- intermetallic NaTh₃ [Pm3̄m, no. 221]: r2SCAN (remark: doubtful) average band velocity magnitude at EF 3.659 10⁵ m/s
- magnesium copper antimonide Mg₆CuSb [Amm2, no. 38], In_Mg center (next to 10 Mg and 2 Sb), dopant: In, 8.33%: r2SCAN lattice parameter a 4.956 Å, lattice parameter b 6.225 Å, lattice constant c 11.03 Å, average distance from the dopant site to its 12 nearest neighbors 3.118 Å, relative change in mean atomic volume -0.018 %
- SnGe4 [I-4m2], Sb substituting for Ge (site 2 of 5), 6.25% Sb: AM05 DOS within ~0.4 eV of EF 0.173 states/eV per atom
- Ge₄Si [R3̄m, no. 166]: PBE calculated largest gap near EF 0.360 eV, calculated E_LUMO − E_HOMO 0.360 eV [experiment: Ge0.8Si0.2 (diamond, random alloy, Fd-3m): band gap = 0.85 eV (300 K)]
- ZnTe [F-43m], (110) surface, 13.1 Å film: PBE0@PBE electron affinity 3.04 eV [experiment: ZnTe (F-43m): electron affinity = 3.5 eV (approximate value)]
- IrCo3 [Cmc21], (110) surface, 13.1 Å film: PBE work function Φ 4.77 eV
- C49 TiSi₂ [Cmcm, no. 63]: PBEsol formation energy -0.67 eV atom⁻¹ [experiment: TiSi2 (Fddd): formation enthalpy = -160 kJ/mol (mass spectrometry)]
- strontium nickel molybdenum oxide Sr₂NiMoO₆ [I4/m, no. 87], N_O center (4-fold site), dopant: N, 8.33%: PW91 cell spin magnetic moment 3 μ_B, maximum spin magnetic moment on a single atom 1.501 μ_B
- A15 Nb₃Pb [Pm3̄n, no. 223], Sb_Pb center, 1/8 substitution: WC DOS within ~0.4 eV of EF 1.145 states/eV per atom
- monoclinic AlGaO₃, (100) facet, t_film = 10.4 Å: HSE06@PBE electron affinity 3.99 eV
- Si₂CGe [P3m1, no. 156], (112̄0) facet, t_film = 5.2 Å: r2SCAN work function Φ 5.15 eV
- Cd3SSe2 [I-4m2], (100) surface, 6.5 Å film: PET-OMAD-S (machine-learned potential) E_surf 0.39 J/m2
- Ga3As2Sb [P3m1], (11-20) surface, 4.2 Å film: PBE ionization potential (IP) 5.11 eV
- CuZnSTe [R3m, no. 160], (112̄0) facet, t_film = 5.7 Å: PBEsol DOS within ~0.2 eV of EF 0.554 states/eV per atom
- WPtPd [Imm2], neutral Pd-on-W antisite, under -1.2% of biaxial strain in the (001) plane (on the ordered crystal's own axes), 27-atom cell: PBEsol average outward breathing displacement of the defect's nearest neighbours 0.021 Å, maximum change in position of a host atom 0.052 Å
- Ba2Ge [Pnma], (010) surface, 10.9 Å film: PET-MAD-S 1.6 (machine-learned potential) E_surf 0.48 J/m2
- intermetallic CoCu [P2/m, no. 10]: PBE DOS within ~0.2 eV of EF 0.937 states/eV per atom, spin polarisation near the Fermi level -64.62 %, maximum spin magnetic moment on a single atom 1.634 μ_B
- Ta2Si [I4/mcm], (101) surface, 9.7 Å film: PBEsol work function Φ 4.08 eV
- rhombohedral perovskite CsGeBr₃: r2SCAN formation energy -1.36 eV atom⁻¹
- SbGaSe2Te [R3m]: PBE+D3(BJ) DOS within ~0.2 eV of EF 0.160 states/eV per atom
- SnSi₂CGe₂ [P3m1, no. 156], neutral Ge_C center, 24-atom simulation cell, with respect to the elemental phases: PET-MAD-S 1.6 (machine-learned potential) defect formation enthalpy ΔHf -0.60 eV
- HfOS [P213], neutral Hf vacancy, 24-atom cell, from the pure elements: revPBE (remark: doubtful: it includes the strain energy of another functional's geometry) defect formation enthalpy ΔHf 11.47 eV
- lanthanum chromium germanide LaCrGe₃ [P6₃/mmc, no. 194]: optB88-vdW DOS within ~0.4 eV of EF 0.397 states/eV per atom, spin polarisation near the Fermi level -20.31 %, maximum spin magnetic moment on a single atom 1.361 μ_B [experiment: ordered moment = 1.22 μB (for Cr, by neutron diffraction)]
- C49 HfSi2 [Cmcm]: rev-vdW-DF2 DOS within ~0.2 eV of EF 0.243 states/eV per atom
- TiSnSi₂O₈ [P3, no. 143]: rigid-ion Morse (force field) mean atomic volume 19.5 Å³/atom
- Ga₄Al₂P₃N₃ [C222, no. 21]: AM05 formation energy -0.51 eV atom⁻¹
- Sc₆Se₃Te₂S₄, free-standing 2D crystal: PBEsol (remark: doubtful) electron affinity 4.95 eV
- ZrO2 [P42/nmc]: PBEsol formation energy -3.50 eV atom⁻¹ [experiment: ZrO2 (phase not stated): formation enthalpy = -258.2 kcal/mol, or -3.732 eV/atom (298 K)]
- tungsten sulfide WS₂, neutral Vac_W center in a sheet, S-rich environment, 36 atoms per supercell: PET-OMat-S (machine-learned potential) defect formation enthalpy ΔHf 3.29 eV
- SeS [P4/mmm, no. 123], (001) facet, t_film = 11.0 Å: LDA DOS within ~0.2 eV of EF 0.435 states/eV per atom
- Mo₂SSe₃ [P2/m, no. 10]: vdW-DF-cx (remark: doubtful: it includes the strain energy of another functional's geometry) formation energy -0.78 eV atom⁻¹
- indium phosphide InP, neutral Vac_In center, 32 atoms/cell: r2SCAN average outward breathing displacement of the defect's nearest neighbours -0.117 Å, maximum change in position of a host atom 0.117 Å